* cubic Na$_2$S, at a pressure of 6 GPa: HSE06 hybrid DFT theoretical smallest direct gap 4.126 eV
* defect chalcopyrite ZnAl$_2$Se$_4$: HSE06@PBE theoretical smallest direct gap 3.217 eV; vs expt.: band gap = 3.68 eV (single crystal, 10 K, direct, from A exciton series limit, E||c, excitonic reflection spectra)
* InBN$_2$ (space group No. 115), ε$_{biax}$ = -1% in the (001) plane: HSE06@PBE theoretical smallest direct gap 1.941 eV
* cubic Rb2GeF6 (space group Fm-3m): optB86b-vdW theoretical smallest direct gap 6.336 eV
* Mg2Si (space group Fm-3m), +1.5% uniaxial strain along [001]: PW91 theoretical smallest direct gap 1.773 eV; vs expt.: unstrained Mg2Si (antifluorite, Fm-3m): smallest direct gap = 2.27 eV (E0 transition at k = 0, tentative assignment, electroreflectance)
* In$_2$GaN$_3$ (space group No. 164): HSE06 hybrid DFT theoretical smallest direct gap 1.485 eV
* wurtzite AlAs: GW (G0W0 from PBE) theoretical smallest direct gap 2.595 eV; vs expt.: AlAs (zincblende, F-43m): smallest direct gap = 3.02 eV (300 K, earlier measurement quoted from literature)
* AlBNP (space group No. 156), -0.5% uniaxial strain parallel to [11$\bar{2}$0]: HSE06@PBE theoretical smallest direct gap 2.148 eV
* CaSe (space group Fm-3m), on the lattice of CaS: PW91 theoretical smallest direct gap 2.734 eV; vs expt.: unstrained CaSe (Fm-3m): smallest direct gap = 4.9 eV
* CaCN$_2$ (space group No. 166), +1.5% uniaxial strain parallel to [0001]: r2SCAN meta-GGA theoretical smallest direct gap 4.679 eV
* LiIO$_3$ (space group No. 173): PBE0 theoretical smallest direct gap 5.689 eV
* MgHgS2 (space group P-4m2), -2% uniaxial strain along [001]: PBE0 theoretical smallest direct gap 2.869 eV